First-principles data

BaNbS$_{3}$ (space group Pm-3m, cubic), +0.5% biaxial strain in the (001) plane; HSE12s; volume 22.9 Å³ per atom
WMo$_{2}$S$_{2}$Se$_{4}$ (space group Cm, monoclinic), -2.4% biaxial strain in the (001) plane; r²SCAN+D3(BJ); volume 19.1 Å³ per atom
C12H14Ru (space group P212121), at 1.5 GPa; HSE06+D3(BJ); volume 7.7 Å³ per atom [experiment: C12H14Ru (P212121) at ambient pressure: volume 8.68 Å³/atom (100 K, diffraction)]
CH$_{4}$N$_{2}$Te (space group P4/nmm, tetragonal); HSE06+D3(BJ); volume 13.2 Å³ per atom
ordered Sn$_{0.125}$Ge$_{0.75}$Si$_{0.125}$ (space group Amm2, orthorhombic); PBEsol; volume 23.9 Å³ per atom
Ti$_{2}$TaAl$_{3}$ (space group Cmmm, orthorhombic), -1.2% uniaxial strain along [100]; PET-MAD-S 1.6 (machine-learned potential); volume 16.2 Å³ per atom
VCo$_{2}$Ga (space group P4/mmm, tetragonal), P4/mmm order with 33% unlike pairs; PET-OMat-S (machine-learned potential); volume 12.1 Å³ per atom [experiment: VCo2Ga (Fm-3m): volume 12.08 Å³/atom (diffraction)]
Sr$_{3}$RuO$_{6}$ (space group C2/m, monoclinic), -1% uniaxial strain along [100]; r2SCAN; volume 14.6 Å³ per atom
In$_{2}$AlSb$_{2}$As (space group P3m1, trigonal); LDA; volume 29.7 Å³ per atom
Ba2TiRuO6 (space group P4/mmm), P4/mmm order with 67% unlike pairs; PET-OMat-S (machine-learned potential); volume 13.1 Å³ per atom
Cu$_{9}$AuSn$_{2}$ (space group P4/mmm, tetragonal); HISS; volume 14.0 Å³ per atom
Ge$_{2}$H$_{12}$B$_{2}$N$_{2}$ (space group P2$_{1}$/c, monoclinic), at 4 GPa; rVV10; volume 8.0 Å³ per atom
Sr$_{2}$CoGe (space group R3m, rhombohedral); PET-OMat-S (machine-learned potential); volume 31.4 Å³ per atom
antiperovskite Cu4N (space group Pm-3m); revTPSS; volume 11.2 Å³ per atom
copper dibromide (space group I-42d, tetragonal); PET-OMAD-S (machine-learned potential); volume 25.4 Å³ per atom [experiment: CuBr2 (C2/m): volume 25.58 Å³/atom (293 K, diffraction)]
MgZnC (space group P-43m, cubic); PET-OMat-S (machine-learned potential); volume 12.5 Å³ per atom